formula & space group & case & functional & result & experiment \\
\hline
Pb$_{2}$Zr$_{2}$N$_{3}$F$_{3}$ & #47 & - & DFT-PBE & lattice constant a 4.135 Å; lattice constant b 4.255 Å; lattice constant c 8.766 Å; density 7.492 g/cm³; mean distance to the nearest neighbour 2.284 Å & - \\
aluminum niobate (AlNbO$_{4}$) & #115 & - & DFT-PBEsol & lattice constant a 3.379 Å; lattice constant c 5.126 Å; density 5.219 g/cm³; mean distance to the nearest neighbour 1.902 Å; shortest distance from Nb to its first shell of neighbours 1.901 Å; longest distance from Nb to its first shell of neighbours 1.901 Å & - \\
BiSbIBr$_{5}$ & - & isolated sheet & DFT-PBE & lattice constant a 7.301 Å; lattice constant b 7.406 Å; mean distance to the nearest neighbour 2.876 Å; height between the outermost atoms 3.553 Å; shortest distance from Sb to its first shell of neighbours 2.819 Å; longest distance from Sb to its first shell of neighbours 3.049 Å & - \\
Sr$_{2}$TiRuO$_{6}$ & #87 & -0.5% biaxial strain in the (001) plane & DFT-PBE & lattice constant a 5.545 Å; lattice constant c 7.948 Å; density 5.709 g/cm³; mean distance to the nearest neighbour 2.104 Å; shortest distance from O to its first shell of neighbours 1.958 Å; longest distance from O to its first shell of neighbours 1.995 Å & - \\
Sn$_{4}$S$_{3}$Se & - & isolated sheet & DFT-PBEsol & lattice constant a 4.054 Å; lattice constant b 4.243 Å; mean distance to the nearest neighbour 2.623 Å; height between the outermost atoms 8.324 Å; shortest distance from Sn to its first shell of neighbours 2.579 Å; longest distance from Sn to its first shell of neighbours 3.041 Å & - \\
ZnSCl & P21/m & - & r²SCAN+D3(BJ) & lattice constant a 3.746 Å; lattice constant b 4.658 Å; lattice constant c 6.517 Å; density 3.925 g/cm³; mean distance to the nearest neighbour 2.386 Å; β of the conventional cell 98.64 ° & - \\
Cd$_{8}$S$_{4}$Se$_{3}$Te & #6 & -1% uniaxial strain along [001] & DFT-PBE & lattice constant a 7.508 Å; lattice constant b 4.328 Å; lattice constant c 14.21 Å; density 5.080 g/cm³; mean distance to the nearest neighbour 2.606 Å; shortest distance from Cd to its first shell of neighbours 2.546 Å & - \\
Y$_{3}$Pt$_{2}$Ga$_{9}$ & #71 & -0.5% biaxial strain in the (100) plane & DFT-PBE & lattice constant a 4.232 Å; lattice constant b 10.05 Å; lattice constant c 12.27 Å; density 8.174 g/cm³; mean distance to the nearest neighbour 2.694 Å; shortest distance from Pt to its first shell of neighbours 2.550 Å & - \\
NbWS$_{2}$Te$_{2}$ & #187 & -1.2% biaxial strain in the (0001) plane & rev-vdW-DF2 & lattice constant a 3.373 Å; lattice constant c 13.12 Å; density 7.660 g/cm³; mean distance to the nearest neighbour 2.607 Å; shortest distance from W to its first shell of neighbours 2.725 Å; longest distance from W to its first shell of neighbours 2.725 Å & - \\
Ta$_{3}$W$_{2}$Cr$_{3}$N$_{4}$ & #99 & at 6 GPa & DFT-PBE & lattice constant a 3.009 Å; lattice constant c 14.88 Å; density 13.83 g/cm³; mean distance to the nearest neighbour 2.099 Å; shortest distance from N to its first shell of neighbours 1.990 Å; longest distance from N to its first shell of neighbours 2.287 Å & - \\
NdMn$_{2}$Si$_{2}$ & #139 & -2% uniaxial strain along [001] & DFT-PBEsol & lattice constant a 3.899 Å; lattice constant c 10.24 Å; density 6.617 g/cm³; mean distance to the nearest neighbour 2.478 Å; shortest distance from Mn to its first shell of neighbours 2.339 Å; longest distance from Mn to its first shell of neighbours 2.339 Å & unstrained NdMn2Si2 (I4/mmm): a = 3.998, c = 10.51 Å (diffraction) \\
Gd2NiGa10 & I4/mmm & - & PBE+U & lattice constant a 4.319 Å; lattice constant c 26.36 Å & - \\
TlFeZrF7 & Cmcm & - & PBE+U & lattice constant a 6.663 Å; lattice constant b 11.20 Å; lattice constant c 8.329 Å & - \\
MoTiS$_{4}$ & #164 & +1.5% biaxial strain in the (0001) plane & PBE+D3(BJ) & lattice constant a 3.266 Å; lattice constant c 23.60 Å; density 4.143 g/cm³; mean distance to the nearest neighbour 2.422 Å; shortest distance from S to its first shell of neighbours 2.415 Å; longest distance from S to its first shell of neighbours 2.426 Å & - \\
Hf$_{2}$Ag & #139 & at 1.5 GPa & DFT-PBEsol & lattice constant a 3.166 Å; lattice constant c 11.73 Å; density 13.13 g/cm³; mean distance to the nearest neighbour 2.954 Å & - \\
CsLaNi$_{4}$As$_{4}$ & #12 & - & DFT-PBEsol & lattice constant a 12.83 Å; lattice constant b 3.930 Å; lattice constant c 7.904 Å; density 7.069 g/cm³; mean distance to the nearest neighbour 2.499 Å; β of the conventional cell 108.1 ° & - \\
Ga2AlSb3 & P3m1 & +0.8% biaxial strain in the (0001) plane & DFT-PBE & lattice constant a 4.418 Å; lattice constant c 21.63 Å; density 4.829 g/cm³; mean distance to the nearest neighbour 2.704 Å; shortest distance from Sb to its first shell of neighbours 2.701 Å; longest distance from Sb to its first shell of neighbours 2.711 Å & - \\
K$_{2}$SbNbO$_{6}$ & #123 & -2.4% biaxial strain in the (001) plane & DFT-PBEsol & lattice constant a 3.891 Å; lattice constant c 8.009 Å; density 5.325 g/cm³; mean distance to the nearest neighbour 2.117 Å; shortest distance from O to its first shell of neighbours 1.945 Å; longest distance from O to its first shell of neighbours 2.007 Å & - \\
Hf3ZrO8 & Pmm2 & +1% uniaxial strain along [010] & DFT-PBE & lattice constant a 3.576 Å; lattice constant b 7.265 Å; lattice constant c 5.238 Å; density 9.210 g/cm³; mean distance to the nearest neighbour 2.066 Å; shortest distance from O to its first shell of neighbours 2.058 Å & - \\
Ga$_{5}$P$_{2}$AsSb$_{2}$ & #8 & -4.5% uniaxial strain along [001] & DFT-PBEsol & lattice constant a 13.43 Å; lattice constant b 4.109 Å; lattice constant c 9.494 Å; density 5.246 g/cm³; mean distance to the nearest neighbour 2.403 Å; shortest distance from Ga to its first shell of neighbours 2.319 Å & - \\
In2GaAlO6 & P-6m2 & - & DFT-PBEsol & lattice constant a 3.293 Å; lattice constant c 11.98 Å; density 6.230 g/cm³; mean distance to the nearest neighbour 1.964 Å; shortest distance from Ga to its first shell of neighbours 1.901 Å; longest distance from Ga to its first shell of neighbours 1.973 Å & - \\
CsRbCd$_{2}$F$_{6}$ & #225 & -2% uniaxial strain along [111] & DFT-PBE & lattice constant a 9.048 Å; density 4.999 g/cm³; mean distance to the nearest neighbour 2.444 Å; shortest distance from F to its first shell of neighbours 2.262 Å; longest distance from F to its first shell of neighbours 2.262 Å; mean transverse strain 0.696 % & - \\
HfCoVSi2 & I-4m2 & - & DFT-PBEsol & lattice constant a 3.706 Å; lattice constant c 10.29 Å; density 8.096 g/cm³; mean distance to the nearest neighbour 2.425 Å & - \\
HfZrTiN3 & P3m1 & -3% biaxial strain in the (0001) plane & DFT-PBEsol & lattice constant a 3.042 Å; lattice constant c 7.837 Å; density 9.508 g/cm³; mean distance to the nearest neighbour 2.163 Å; shortest distance from Zr to its first shell of neighbours 2.241 Å; longest distance from Zr to its first shell of neighbours 2.258 Å & - \\